Simulation summary

crystal & symmetry & system & method & remark & computed band-gap energy [eV] & experiment \\
\hline
rubidium monoxide (Rb$_{2}$O) & R-3m & (11-20) face, film thickness 8.3 Å & DFT-HSE06 & - & 1.26 & - \\
ruthenium trioxide (RuO$_{3}$) & P6$_{3}$22 & - & DFT-HSE06 & - & 0.00 & - \\
(100)-oriented TaWMo surface & Fmm2 & film thickness 7.9 Å & DFT-r2SCAN & - & 0.00 & - \\
Zr$_{2}$PdBi$_{3}$ & P-4m2 & - & DFT-HSE06 & - & 0.00 & - \\
Ca$_{2}$Cu$_{3}$ & - & slab cut parallel to the (10-10) plane, around 11 Å in thickness & HISS & - & 0.00 & - \\
(100)-oriented RuRhNi$_{2}$ surface & I-4m2 & film thickness 5.4 Å & DFT-PBEsol & - & 0.00 & - \\
HgGa4P4Se & R3m & (11-20) surface, 5.8 Å film & DFT-HSE06 & - & 1.33 & - \\
In$_{2}$S$_{5}$ & C2/m & - & MS-PBEl & - & 1.40 & - \\
(100)-oriented V$_{7}$Si surface & I4/mmm & film thickness 6.3 Å & DFT-HSE06 & - & 0.00 & - \\
Rb2KNb3O9 & P3m1 & - & DFT-PBEsol & - & 2.34 & - \\
(100)-oriented Ni$_{2}$Ge$_{3}$O$_{8}$ surface & C2/m & film thickness 9.4 Å & DFT-HSE06 & - & 4.11 & - \\
ZrTaC & - & slab cut parallel to the (110) plane, ~9 Å thick, indexed on the ordered crystal's axes, outermost C replaced by Si & DFT-PBEsol & - & 0.00 & - \\
LaIrGeN & - & (100) film, about 10 Å thick (on the ordered crystal's own axes) & DFT-PBEsol & - & 0.00 & - \\
(100)-oriented Sr$_{4}$Sb$_{2}$O surface & I4mm & film thickness 4.9 Å & DFT-HSE06 & - & 1.18 & - \\
(110)-oriented Sr$_{2}$Ir surface & Fm-3m & film thickness 7.6 Å & DFT-r2SCAN & - & 0.00 & - \\
(11-20)-oriented ordered Ga$_{0.4}$Al$_{0.6}$As$_{0.4}$Sb$_{0.6}$ surface & R3m & film thickness 8.4 Å & DFT-HSE06 & - & 1.41 & - \\
h-boron nitride & - & two-dimensional crystal, 1-layer & HSEsol & - & 5.71 & BN (hexagonal, P63/mmc): band gap 5.9 eV (monolayer, 298 K, approximate value) \\
(100)-oriented ordered CdS$_{0.2}$Se$_{0.8}$ surface & I-4 & film thickness 9.5 Å & HISS & - & 2.01 & - \\
Li2BrI & Cm & (010) surface, 6.5 Å film & GW (G0W0@PBE) & doubtful & 7.37 & - \\
tin(II) telluride (SnTe) & Pnma & two-dimensional crystal, 3 ML & DFT (LDA) & - & 0.47 & SnTe (ferroelectric distorted rock salt, 1 unit cell thick, Fm-3m): band gap 1.5 eV (few layers, film, 0.63 nm, (001) face, 4.7 K, scanning tunneling spectroscopy) \\
Sr2CuPd & Cm & - & DFT (LDA) & - & 0.00 & - \\
BaMgS2 & Pmmn & (100) surface, 12.5 Å film & WC & - & 2.61 & - \\
(010)-oriented RhNbO$_{4}$ surface & P2/c & film thickness 5.7 Å & HISS & - & 3.63 & - \\
ordered CaRhSn$_{0.5}$Si$_{0.5}$N & P2$_{1}$/m & - & DFT-HSE06 & - & 0.00 & - \\